Simulation summary

[r²SCAN0] IPS (space group P3m1): theoretical band gap = 2.47 eV
[DD-RSH-CAM] MgS3Se3Zn5 (space group P3m1), (0001) biaxial strain, ε = +2.4%: theoretical band gap = 3.36 eV
[DFT-PBEsol] I2K6OS (space group Fm-3m): theoretical band gap = 1.34 eV
[DFT-PBEsol] Hg3Mg4Se7 (space group R3): theoretical band gap = 0.87 eV
[DFT-r2SCAN] CdF2H2O2Sr (space group Pm): theoretical band gap = 3.75 eV
[M08-HX] BaBr2Cl2Cs2 (space group I4/mmm), in the unit cell of Cs2PbCl2Br2: theoretical band gap = 6.87 eV
[DFT-HSE06] RuSi (space group P4/nmm): theoretical band gap = 0.00 eV [experiment: RuSi (P213): band gap = 0.26 eV (electrical transport)]
[DFT-HSE06] YInO3 (space group Cm): theoretical band gap = 3.78 eV [experiment: YInO3 (P63cm): band gap = 3.8 eV (powder, diffuse reflectance edge)]
[v2-sregTM] MnSi4 (space group I4/mmm): theoretical band gap = 0.00 eV
[DFT-HSE06] Al2GaInNSb3 (space group Amm2): theoretical band gap = 0.62 eV
[DFT-HSE06] Ge3O8Pb (space group R-3): theoretical band gap = 2.03 eV
[M05-2X] GaAl3PAs3 (space group Amm2), +1.5% biaxial strain in the (001) plane: theoretical band gap = 3.87 eV
[r²SCAN+rVV10] GePbSi3 (space group R3m), in the unit cell of SnGeSi3: theoretical band gap = 0.00 eV
[HSE06+D3(BJ)] NbSn2PtSe8 (space group P2/m), on the lattice of NbSn2PtS8: theoretical band gap = 0.00 eV
[B1WC] Ga4In2P5Sb (space group Cm): theoretical band gap = 0.62 eV
[HSE03] CSi3Sn2 (space group Imm2), (100) biaxial strain, ε = -1.5%: theoretical band gap = 0.00 eV
[HSE06+D3] Cl4GeSi (space group Pmn21): theoretical band gap = 2.88 eV
[DFT-r2SCAN] Si2Ta (space group P4/nmm), in the unit cell of TaGe2: theoretical band gap = 0.00 eV [experiment: unstrained Si2Ta (P6422): band gap = 0 eV (a metal, no gap)]
[M06-SX] BiP4Sb3Te4 (space group P1): theoretical band gap = 0.95 eV
[WC] GaO3Sb (space group Pcca): theoretical band gap = 1.56 eV
[HSE06+D3] At2Cd (space group R-3m), P = 0.5 GPa: theoretical band gap = 2.17 eV
[HSE12s] Bi2Ca2Cd (space group Cmc21): theoretical band gap = 0.46 eV
[DFT-HSE06] MgTiIrZn (space group F-43m): theoretical band gap = 0.00 eV
[DFT-HSE06] GeK4Se2SnTe2 (space group Pm): theoretical band gap = 1.37 eV
[SCAN] IrNiW6 (space group Pm-3): theoretical band gap = 0.00 eV
[DFT-HSE06] Ag2GeHgS2SeTe (space group P1), in the unit cell of Ag2HgSnS2TeSe: theoretical band gap = 0.67 eV
[WC] Mo2O6TaTi (space group R3): theoretical band gap = 0.00 eV
[DFT-HSE06] CuIr2Pt (space group Fm-3m): theoretical band gap = 0.00 eV
[r²SCANh] InKS2 (space group I-4m2): theoretical band gap = 2.68 eV
[DFT-HSE06] Hf4Zr (space group I4/m): theoretical band gap = 0.00 eV
[DFT-HSE06] In2B3N5 (space group I-4m2), at 2 GPa: theoretical band gap = 1.80 eV
[HSE12s] B2 HfRh: theoretical band gap = 0.00 eV [experiment: HfRh (phase not stated): band gap = 0 eV (a metal, no gap)]